We ran r2SCAN on CaRh2PtB2 (Cmmm) and found that its width of the hyperbolic range of photon energy is 0.00 eV, its chroma C* is 4, its lightness L* is 79, its redness a* is 0.00, its yellowness b* is 4 and its least plasma energy over polarisations is 3.45 eV.
When LaHoO2Te (P4/mmm) is calculated with PBEsol (remark: 4f moments left out), the magnetic moment is 0.00 μB/atom.
When lizardite (Mg3Si2O5(OH)4) (P31m) is calculated with r2SCAN+rVV10, the volume is 9.8 Å³/atom. In experiments on it, the volume is 9.89 Å³/atom (diffraction).
When Li4O(O2) (P-6m2) is calculated with r2SCAN, the calculated band gap is 3.42 eV.